Calculated properties

We ran sX-LDA on AlIn3Br12 in C2 (+1.6% biaxial strain in the (100) plane) and found that its theoretical bandgap energy is 3.4 eV.
We ran TPSS on C40 VSi$_2$ in P6$_2$22 (+2% strain along the [0001] axis, no transverse cell relaxation) and found that its theoretical bandgap energy is 0.0 eV. As measured, unstrained VSi2 (P6222) has a band gap of 0 eV (a metal, no gap).
When Ca$_4$RuO$_6$ in R-3c is calculated with r2SCAN meta-GGA (remark: doubtful: the gap is so narrow that the bands may be crossed or inverted), the theoretical bandgap energy is 0.1 eV.
When Zr3CoPd2Ge3 in Amm2 is calculated with DFT (PBEsol), the theoretical bandgap energy is 0.0 eV.
When ordered GaTe$_{0.5}$Se$_{0.5}$ in P6$_3$mc (ε$_{biax}$ = +1.6% in the (0001) plane) is calculated with HSE06@PBE, the theoretical bandgap energy is 0.7 eV. As measured, GaTe0.5Se0.5 (alloy, monoclinic, C2/m) has a band gap of 1.8 eV (nanostructure, photoluminescence).
When ordered Sr$_{0.5}$Ca$_{0.5}$AgO$_2$ in C2/c is calculated with HSE06 hybrid DFT, the theoretical bandgap energy is 1.6 eV.
We ran HSE06+D3(BJ) on C$_2$H$_{12}$F$_6$N$_6$Ti in C2/m (at p = 8 GPa) and found that its theoretical bandgap energy is 4.3 eV.
We ran HSE06 hybrid DFT on ordered Cs$_{1.5}$Rb$_{0.5}$Se in P-4m2 and found that its theoretical bandgap energy is 2.5 eV.
We ran DFT-LDA on ordered Ti$_2$In$_{0.5}$Ga$_{0.5}$ in C2/m and found that its theoretical bandgap energy is 0.0 eV.
We ran r2SCAN meta-GGA on Ta$_8$Ru$_3$Zn in P4/mmm (at p = 4 GPa) and found that its theoretical bandgap energy is 0.0 eV.
We ran rMS-RPBEl on Ti$_2$SiMoC$_4$ in P3m1 (ε$_{biax}$ = -1% in the (0001) plane) and found that its theoretical bandgap energy is 0.0 eV.
When InSnCrCl$_6$ in P3 is calculated with DD-RSH-CAM, the theoretical bandgap energy is 3.6 eV.
We ran HSE12s on Ta$_7$Fe in Im-3m and found that its theoretical bandgap energy is 0.0 eV.
When PbSnCdSe$_3$ in I4mm (at the lattice parameters of PbSnZnSe$_3$) is calculated with HSEsol, the theoretical bandgap energy is 0.0 eV.
When Ti$_2$MnRh$_2$CuGa$_2$ in P-4m2 is calculated with DFT (PBEsol), the theoretical bandgap energy is 0.0 eV.
When ScC$_2$ in C2/c is calculated with HSE12s, the theoretical bandgap energy is 0.0 eV.